PuSi [Pnma]; PET-OMat-S (machine-learned potential); atomic volume: 21.6 Å3/atom; vs experiment: volume = 21.85 Å³/atom (diffraction)
chalcopyrite silver aluminum selenide; hybrid DFT (HSE06); atomic volume: 24.7 Å3/atom; vs experiment: volume = 23.83 Å³/atom (diffraction)
Ba-Pd-Ag compound BaPd2Ag4 [I4/mmm]; DFT (PBEsol); atomic volume: 19.2 Å3/atom
Y-Mg-Ga compound Y3Mg2Ga [C2/m]; r2SCAN+SOC; atomic volume: 25.6 Å3/atom